{"formula": "chalcopyrite CuAlSe2", "sg": "I-42d", "xc": "DFT (PBEsol)", "single-crystal elastic constant C44 [GPa]": 40.45, "largest normal-mode wavenumber at the simulation cell's Brillouin-zone center [cm^-1]": 359.8, "polycrystalline Poisson's ratio ν (Hill average)": 0.323, "v_L (polycrystal) [km s⁻¹]": 4.827, "v_t (polycrystal) [km s⁻¹]": 2.469, "Debye characteristic temperature from elastic data [K]": 296.9}
{"formula": "ordered Ga0.5Al0.5N", "sg": "P4/mmm, #123", "case": "under uniaxial strain of -1.5% in the [100] direction", "xc": "DFT (r2SCAN)", "lowest optical phonon frequency at Γ (imaginary shown as negative) [cm^-1]": 242.6, "mean phonon thermal conductivity κ_ph at a temperature of 300 K [W/(m·K)]": 29.85, "lattice thermal conductivity perpendicular to the c axis at 300 K [W/(m·K)]": 32.04, "lattice thermal conductivity parallel to c (300 K) [W/(m·K)]": 25.48, "direction-averaged lattice contribution to the thermal conductivity at 300 K with every element isotopically pure [W/(m·K)]": 30.10}
{"formula": "Al4NPAs2", "sg": "P-42m, #111", "case": "+2% biaxial strain parallel to (001)", "xc": "MS2", "strain energy E_s [meV per atom]": 6.889, "mean in-plane normal stress in the tension-positive convention [GPa]": 2.855}
{"formula": "TiTe3", "sg": "P21/m, #11", "case": "at 8 GPa", "xc": "r²SCAN+D3(BJ)", "mean atomic volume [Å3/atom]": 24}
{"formula": "ZnRb2Br4", "sg": "I4/mmm, #139", "xc": "DFT (r2SCAN)", "mean atomic volume [Å3/atom]": 34, "measured": "ZnRb2Br4 (Pna21): volume = 35.64 Å³/atom (diffraction)"}
{"formula": "GeC2O4", "sg": "C2/c, #15", "xc": "rVV10", "remark": "doubtful", "conduction-band effective mass [mₑ]": 3.74}
{"formula": "ordered GaTe0.25Se0.25S0.5", "sg": "Cm, #8", "case": "-1% biaxial strain parallel to (100)", "xc": "r²SCAN+D3(BJ)", "cell length a [Å]": 16.53, "lattice parameter b [Å]": 3.730, "cell parameter along the c axis [Å]": 6.413, "ρ [g/cm3]": 4.641, "mean NN distance [Å]": 2.384, "d_min(Te–first shell) [Å]": 2.596}
{"formula": "Mg2CdHg4S7", "sg": "R3m", "case": "+1.5% biaxial strain in the (0001) plane", "xc": "DFT (r2SCAN)", "lowest optical phonon frequency at Γ (imaginary shown as negative) [cm^-1]": 17.27}
{"formula": "InAg2Ti", "sg": "P2/m, #10", "xc": "DFT (PBEsol)", "average DOS within approximately ±0.2 eV of the Fermi level [states/eV per atom]": 0.644, "average Fermi velocity [10⁵ m/s]": 3.495, "intraband plasma frequency ω_p (isotropic average) [eV]": 4.110, "direction-averaged ρλ [10⁻¹⁶ Ω m²]": 13.21}
{"formula": "ScAlTa2O8", "sg": "Cmmm", "xc": "DFT (PBEsol)", "v_t (polycrystal) [km s⁻¹]": 3.903, "Debye characteristic temperature from elastic data [K]": 581.8}
{"formula": "VCo3Al2", "sg": "P4/mmm", "case": "-1.2% uniaxial strain along [001]", "xc": "DFT (r2SCAN)", "mean atomic volume [Å3/atom]": 12}
{"formula": "Al2GaAuLa", "sg": "Imm2, #44", "xc": "MS2", "remark": "doubtful: it includes the strain energy of another functional's geometry", "E_form [eV per atom]": -0.7}